{"formula": "MoVS₄ (molybdenum vanadium sulfide)", "sg": "P6̄m2", "xc": "DFT-PBE", "net moment [μB/atom]": 0.12}
{"formula": "TiV2NbO8", "sg": "Pm", "case": "+2% biaxial strain in the (010) plane, other dimensions held", "xc": "DFT-PBEsol", "net moment [μB/atom]": 0.25}
{"formula": "NiAs-type CrTe", "sg": "P63/mmc", "case": "-1% uniaxial strain along [11-20]", "lab value": "unstrained CrTe (P63/mmc): saturation moment per atom 1.25 μB (0 K)", "xc": "DFT-HSE06", "net moment [μB/atom]": 2.00}
{"formula": "iron palladium (FePd)", "sg": "R3̄m", "case": "pressurized to 1.5 GPa", "lab value": "Fe0.5Pd0.5 (alloy, Fm-3m) at ambient pressure: saturation moment per atom 1.586 μB", "xc": "DFT (LDA)", "net moment [μB/atom]": 1.55}
{"formula": "Sr₂MnO₄ (strontium manganese oxide)", "sg": "I4/mmm", "case": "-2% axial strain in the [110] direction", "xc": "DFT-r2SCAN", "net moment [μB/atom]": 0.00}
{"formula": "neodymium oxyselenide (Nd₂O₂Se)", "sg": "P3̄m1", "case": "under biaxial strain of +2% in the (0001) plane, other dimensions fixed", "xc": "DFT-PBEsol", "net moment [μB/atom]": 1.20}
{"formula": "NaCr₂O₄ (sodium chromium oxide)", "sg": "I4₁/amd", "case": "same cell size and shape as NaMo₂O₄", "xc": "DFT-PBE", "net moment [μB/atom]": 0.00}
{"formula": "Sr₂HfRuO₆ (strontium hafnium ruthenium oxide)", "sg": "I4/m", "case": "same cell size and shape as Sr₂TiRuO₆", "xc": "DFT-PBE", "net moment [μB/atom]": 0.20}
{"formula": "Mn₂SeTe", "sg": "P4̄m2", "case": "same cell size and shape as Zn₂SeTe", "xc": "LAK", "net moment [μB/atom]": 2.50}
{"formula": "La₂NiTiO₆ (lanthanum nickel titanium oxide)", "sg": "Fm3̄m", "xc": "DFT-r2SCAN", "remark": "not the ground state", "net moment [μB/atom]": 0.20}
{"formula": "Sc₂MnBiO₆ (scandium manganese bismuth oxide)", "sg": "R3", "xc": "DFT-PBE", "net moment [μB/atom]": 0.40}
{"formula": "Li₂Co₃Ni₃C₂ (lithium cobalt nickel carbide)", "sg": "P4̄m2", "case": "same cell size and shape as Mg₂Co₃Ni₃C₂", "xc": "DFT-r2SCAN", "net moment [μB/atom]": 0.55}